DFT results

4H-gallium selenide, +1.2% shear strain between [11-20] and [0001] by HSE06+D3 → calculated smallest direct gap 1.925 eV, strain energy -0.343 meV/atom, τ_shear 0.065 GPa; vs experimental value: GaSe (P63mc): band gap = 2.3 eV (film, 3 layers, 77 K, scanning tunnelling spectroscopy)
Cu8 W1 [I4/mmm, no. 139] by PET-OMat-S (machine-learned potential) (remark: without LO-TO splitting) → highest optical phonon frequency at Γ 236 1/cm